| Compound | Symmetry | System | measured | Method | Remark | Result |
|---|---|---|---|---|---|---|
| La<sub>4</sub>CuIn | P4/mmm | - | - | HSE03 | doubtful: it relaxed to a cell whose proportions differ from the given one's by over 8% | density of electronic states g(E) within roughly 0.2 eV on either side of the Fermi level 1.008 states/eV per atom |
| Ba<sub>2</sub>SnPbO<sub>6</sub> | C2/m | - | - | PBEsol | doubtful | static dielectric constant ε<sub>0</sub> 24 |
| Nb<sub>2</sub>W<sub>2</sub>CN<sub>3</sub> | Pmm2 | - | - | HSE03 | - | density of electronic states g(E) within roughly 0.2 eV on either side of the Fermi level 0.252 states/eV per atom |
| In<sub>2</sub>GaAlSb<sub>4</sub> | I-4 | - | - | r2SCAN0 | - | theoretical band gap 1.6 eV |
| LiNaZnS<sub>2</sub> | C2/c | - | - | optPBE-vdW | - | atomic volume 22 Å3/atom |
| BaSi | Imma | on the lattice of BaAl | - | N12 | - | density of electronic states g(E) within roughly 0.2 eV on either side of the Fermi level 0.377 states/eV per atom; mean Fermi speed 4.430 10⁵ m/s |
| BaMgAsH | P4/nmm | - | - | PET-MAD-S 1.6 (machine-learned potential) | - | wavenumber of the lowest-lying optical phonon at the Brillouin zone centre (negative if imaginary) 68.37 cm⁻¹ |
| Mg<sub>2</sub>HfZn<sub>3</sub> | P4/mmm | - | - | MS1 | - | density of electronic states g(E) within roughly 0.2 eV on either side of the Fermi level 0.360 states/eV per atom |
| CaCd<sub>2</sub>Ga<sub>2</sub>N<sub>4</sub> | Cm | - | - | evGW@r2SCAN | - | theoretical band gap 1.0 eV |
| SiWO<sub>5</sub> | C2/c | - | - | r2SCAN+D3(BJ) | - | direction-averaged hole mass m<sub>h</sub> (harmonic mean) 3.615 m_e |
| BaTeI | Immm | - | - | PBEsol | doubtful | direction-averaged hole mass m<sub>h</sub> (harmonic mean) 1.253 m_e |
| ZrRuPdGa | I-4m2 | - | - | PET-OMat-S (machine-learned potential) | - | G<sub>Hill</sub> 55.52 GPa; Young's modulus (Voigt–Reuss–Hill average) 150.0 GPa; second-order elastic constant C<sub>11</sub> 207.4 GPa; second-order elastic constant C<sub>12</sub> 143.8 GPa; second-order elastic constant C<sub>13</sub> 147.9 GPa; second-order elastic constant C<sub>33</sub> 212.7 GPa |
| TiRuIr<sub>6</sub> | P4/mmm | - | - | MACE-MPA-0 (machine-learned potential) | - | G<sub>Hill</sub> 194.9 GPa; Young's modulus (Voigt–Reuss–Hill average) 494.9 GPa; second-order elastic constant C<sub>11</sub> 644.2 GPa; second-order elastic constant C<sub>12</sub> 193.2 GPa; second-order elastic constant C<sub>13</sub> 243.7 GPa; second-order elastic constant C<sub>33</sub> 571.9 GPa |
| AgCuAl<sub>2</sub> | R3m | - | - | AM05 | - | ρλ along the c-axis 11.28 10⁻¹⁶ Ω m² |
| B8 MgTe | - | biaxial ε<sub>∥</sub> = +0.5%, (0001) plane | unstrained MgTe (F-43m): band gap 3.5 eV (quoted in the Experimental column of Table 1) | GW (G0W0 from r2SCAN) | - | theoretical smallest valence-to-conduction band gap at the same k-point 3.158 eV |
| TiNb<sub>2</sub>N | P4/nmm | - | - | HSE12s | - | wavenumber of the lowest-lying optical phonon at the Brillouin zone centre (negative if imaginary) 76.93 cm⁻¹ |
| Zr<sub>2</sub>N | P-3m1 | - | - | HSE06 | - | density of electronic states g(E) within roughly 0.2 eV on either side of the Fermi level 0.718 states/eV per atom; mean Fermi speed 3.176 10⁵ m/s |
| In<sub>3</sub>P<sub>2</sub>As | C222 | - | - | r2SCAN | - | formation energy per atom -0.4 eV per atom |
| Sc<sub>2</sub>Zn<sub>3</sub>Ge | R-3m | - | - | HISS | - | theoretical band gap 0.0 eV |
| LiZrRhGe | F-43m | - | - | r2SCAN | - | formation energy per atom -0.8 eV per atom |
| In<sub>3</sub>AsS<sub>3</sub> | Cm | - | - | M06-SX | - | theoretical band gap 1.4 eV |
| NbAs<sub>2</sub> | C2/m | biaxial ε<sub>∥</sub> = +1.5%, (001) plane | - | PBEsol | - | elastic strain energy 7.269 meV/atom; average in-plane stress (tensile positive) 4.199 GPa |
| LaPd<sub>3</sub>Si | P4mm | - | - | vdW-DF3-opt1 | - | atomic volume 19 Å3/atom |
| Mg<sub>3</sub>InN | Pm-3m | - | - | HSE06 | - | density of electronic states g(E) within roughly 0.2 eV on either side of the Fermi level 0.224 states/eV per atom |
| Ti<sub>6</sub>MoAlC<sub>4</sub> | P-6m2 | - | - | PBEsol | - | density of electronic states g(E) within roughly 0.4 eV on either side of the Fermi level 0.482 states/eV per atom |
| PtCu<sub>3</sub> | I4/mmm | - | PtCu3 (disordered fcc (A1), Fm-3m): band gap 0 eV (metallic, no gap) | revTPSS | - | theoretical band gap 0.0 eV |
| MgPtPd<sub>2</sub> | P4/mmm | biaxial ε<sub>∥</sub> = -1%, (001) plane | - | PET-OMat-S (machine-learned potential) | without LO-TO splitting | highest phonon wavenumber at q = 0 (without LO–TO splitting) 255 cm⁻¹ |
| Hg<sub>2</sub>Zn<sub>3</sub>S<sub>2</sub>Se<sub>3</sub> | R3m | constrained to the Cd<sub>2</sub>Zn<sub>3</sub>S<sub>2</sub>Se<sub>3</sub> lattice | - | PBEsol | - | wavenumber of the lowest-lying optical phonon at the Brillouin zone centre (negative if imaginary) 20.34 cm⁻¹ |
| Cd<sub>3</sub>MgS<sub>3</sub>Te | P3m1 | - | - | HSE06 | - | theoretical band gap 1.0 eV |
| CdZn<sub>2</sub>HgSTe<sub>3</sub> | Amm2 | - | - | HSE06 | - | electron band mass 0.12 m_e |
| TiN | Pm-3m | - | - | PBEsol+DMFT | - | largest persistent d-electron local moment in the paramagnet 0.127 μ_B; instantaneous d-shell moment (maximum over sites) 1.438 μ_B; quasiparticle mass enhancement 1.136 |
| InFBrI | R3m | - | - | r2SCAN+rVV10 | - | electron band mass 0.22 m_e |